DFT results

* RbIn3S5 (space group P2/m), 300 K: r2SCAN+rVV10 a-axis phonon thermal conductivity κ_ph 0.52 W/(m·K), lattice thermal conductivity along [010] 1.6 W/(m·K), c-axis lattice thermal conductivity 0.46 W/(m·K)
* BiCd2SbO6 (space group R3), 300 K: r2SCAN a-axis phonon thermal conductivity κ_ph 2.9 W/(m·K), lattice thermal conductivity along [010] 2.9 W/(m·K), c-axis lattice thermal conductivity 2.2 W/(m·K)
* Ba2Sb2O7 (space group Imma), 600 K: r2SCAN a-axis phonon thermal conductivity κ_ph 1.7 W/(m·K), lattice thermal conductivity along [010] 1.9 W/(m·K), c-axis lattice thermal conductivity 1.6 W/(m·K)
* Sr2CrPaS6 (space group P21/c), 600 K: r2SCAN lattice component of thermal conductivity (κ_l) 1.3 W/(m·K), lattice thermal conductivity without isotope scattering 1.3 W/(m·K), κ_ph with boundary scattering for 100 nm grains 1.0 W/(m·K), thermal diffusivity due to phonons 0.72 mm²/s, isochoric heat capacity per unit volume 1.74 MJ/(m³ K), heat-capacity-weighted anharmonic phonon linewidth as a percentage of frequency 4.9
* YCuMnTe3 (space group Cmcm), 300 K: r2SCAN+rVV10 lattice component of thermal conductivity (κ_l) 1.7 W/(m·K), lattice thermal conductivity without isotope scattering 1.7 W/(m·K), κ_ph with boundary scattering for 100 nm grains 1.2 W/(m·K), thermal diffusivity due to phonons 1.2 mm²/s, isochoric heat capacity per unit volume 1.43 MJ/(m³ K), heat-capacity-weighted anharmonic phonon linewidth as a percentage of frequency 4.3
* SrCaMgSi2O7 (space group P21), 300 K: r2SCAN a-axis phonon thermal conductivity κ_ph 0.96 W/(m·K), lattice thermal conductivity along [010] 1.6 W/(m·K), c-axis lattice thermal conductivity 1.6 W/(m·K)
* Cu2MgF6 (space group Pnnm), 300 K: r2SCAN lattice component of thermal conductivity (κ_l) 4.5 W/(m·K), lattice thermal conductivity without isotope scattering 4.6 W/(m·K), κ_ph with boundary scattering for 100 nm grains 3.5 W/(m·K), thermal diffusivity due to phonons 1.5 mm²/s, isochoric heat capacity per unit volume 2.94 MJ/(m³ K), heat-capacity-weighted anharmonic phonon linewidth as a percentage of frequency 3.1
* MgSeO3 (space group Pnma), at 300 K: r2SCAN a-axis phonon thermal conductivity κ_ph 6.3 W/(m·K), lattice thermal conductivity along [010] 6.2 W/(m·K), c-axis lattice thermal conductivity 6.0 W/(m·K)
* MgIn4SnS8 (space group R3m), at 300 K: r2SCAN (remark: metallic, and in good metals electrons carry most of the heat; the lattice part leaves out scattering by electrons, so may be too high) a-axis phonon thermal conductivity κ_ph 2.4 W/(m·K), lattice thermal conductivity along [010] 2.4 W/(m·K), c-axis lattice thermal conductivity 2.4 W/(m·K)
* Nd2Ta2O7Cl2 (space group C2/m), 600 K: r2SCAN lattice component of thermal conductivity (κ_l) 3.3 W/(m·K), lattice thermal conductivity without isotope scattering 3.3 W/(m·K), κ_ph with boundary scattering for 100 nm grains 2.8 W/(m·K), thermal diffusivity due to phonons 1.3 mm²/s, isochoric heat capacity per unit volume 2.64 MJ/(m³ K), heat-capacity-weighted anharmonic phonon linewidth as a percentage of frequency 4.1
* KBS2O8 (space group P4/ncc), at 300 K: r2SCAN lattice component of thermal conductivity (κ_l) 1.9 W/(m·K), lattice thermal conductivity without isotope scattering 2.0 W/(m·K), κ_ph with boundary scattering for 100 nm grains 1.6 W/(m·K), thermal diffusivity due to phonons 0.99 mm²/s, isochoric heat capacity per unit volume 1.97 MJ/(m³ K), heat-capacity-weighted anharmonic phonon linewidth as a percentage of frequency 2.6
* wurtzite-derived Mg2SbN3, 300 K: r2SCAN lattice component of thermal conductivity (κ_l) 42 W/(m·K), lattice thermal conductivity without isotope scattering 43 W/(m·K), κ_ph with boundary scattering for 100 nm grains 15 W/(m·K), thermal diffusivity due to phonons 19 mm²/s, isochoric heat capacity per unit volume 2.22 MJ/(m³ K), heat-capacity-weighted anharmonic phonon linewidth as a percentage of frequency 0.48
* La2Pd2O5 (space group P42/m), 600 K: r2SCAN a-axis phonon thermal conductivity κ_ph 3.6 W/(m·K), lattice thermal conductivity along [010] 3.6 W/(m·K), c-axis lattice thermal conductivity 5.2 W/(m·K)
* α-Al2O3 (space group R-3c), at 300 K: r2SCAN lattice component of thermal conductivity (κ_l) 36 W/(m·K), lattice thermal conductivity without isotope scattering 36 W/(m·K), κ_ph with boundary scattering for 100 nm grains 21 W/(m·K), thermal diffusivity due to phonons 12 mm²/s, isochoric heat capacity per unit volume 3.08 MJ/(m³ K), heat-capacity-weighted anharmonic phonon linewidth as a percentage of frequency 0.73; vs expt.: thermal conductivity 30 W/(m K) (300 K)
* Li3SrMnN3 (space group R-3), 300 K: r2SCAN a-axis phonon thermal conductivity κ_ph 5.0 W/(m·K), lattice thermal conductivity along [010] 5.0 W/(m·K), c-axis lattice thermal conductivity 3.9 W/(m·K)
* Pr3Si2S8I (space group C2/c), 300 K: r2SCAN a-axis phonon thermal conductivity κ_ph 0.96 W/(m·K), lattice thermal conductivity along [010] 1.1 W/(m·K), c-axis lattice thermal conductivity 1.1 W/(m·K)
* Ba2YInS5 (space group Cmc21), 300 K: r2SCAN+rVV10 lattice component of thermal conductivity (κ_l) 2.2 W/(m·K), lattice thermal conductivity without isotope scattering 2.2 W/(m·K), κ_ph with boundary scattering for 100 nm grains 1.6 W/(m·K), thermal diffusivity due to phonons 1.5 mm²/s, isochoric heat capacity per unit volume 1.46 MJ/(m³ K), heat-capacity-weighted anharmonic phonon linewidth as a percentage of frequency 1.7
* RaZnAsF (space group P4/nmm), 300 K: r2SCAN lattice component of thermal conductivity (κ_l) 3.4 W/(m·K), lattice thermal conductivity without isotope scattering 3.4 W/(m·K), κ_ph with boundary scattering for 100 nm grains 2.4 W/(m·K), thermal diffusivity due to phonons 1.9 mm²/s, isochoric heat capacity per unit volume 1.74 MJ/(m³ K), heat-capacity-weighted anharmonic phonon linewidth as a percentage of frequency 2.3
* SrMn(SO4)2 (space group R-3), 300 K: r2SCAN+U a-axis phonon thermal conductivity κ_ph 1.8 W/(m·K), lattice thermal conductivity along [010] 1.8 W/(m·K), c-axis lattice thermal conductivity 1.5 W/(m·K)
* CuAlBr4 (space group P-42c), 300 K: r2SCAN+rVV10 a-axis phonon thermal conductivity κ_ph 0.63 W/(m·K), lattice thermal conductivity along [010] 0.63 W/(m·K), c-axis lattice thermal conductivity 0.95 W/(m·K)
* ZnMnO3 (space group R-3), 600 K: r2SCAN+U a-axis phonon thermal conductivity κ_ph 5.7 W/(m·K), lattice thermal conductivity along [010] 5.7 W/(m·K), c-axis lattice thermal conductivity 3.5 W/(m·K)
* Na2PdCl4 (space group P4/ncc), 300 K: r2SCAN lattice component of thermal conductivity (κ_l) 0.97 W/(m·K), lattice thermal conductivity without isotope scattering 0.98 W/(m·K), κ_ph with boundary scattering for 100 nm grains 0.83 W/(m·K), thermal diffusivity due to phonons 0.61 mm²/s, isochoric heat capacity per unit volume 1.59 MJ/(m³ K), heat-capacity-weighted anharmonic phonon linewidth as a percentage of frequency 5.8
* Gd2OSeF2 (space group P63/m), 600 K: r2SCAN lattice component of thermal conductivity (κ_l) 1.8 W/(m·K), lattice thermal conductivity without isotope scattering 1.8 W/(m·K), κ_ph with boundary scattering for 100 nm grains 1.5 W/(m·K), thermal diffusivity due to phonons 0.74 mm²/s, isochoric heat capacity per unit volume 2.41 MJ/(m³ K), heat-capacity-weighted anharmonic phonon linewidth as a percentage of frequency 4.4
* pseudowollastonite-type BaGeO3, 300 K: r2SCAN a-axis phonon thermal conductivity κ_ph 2.0 W/(m·K), lattice thermal conductivity along [010] 2.1 W/(m·K), c-axis lattice thermal conductivity 2.7 W/(m·K)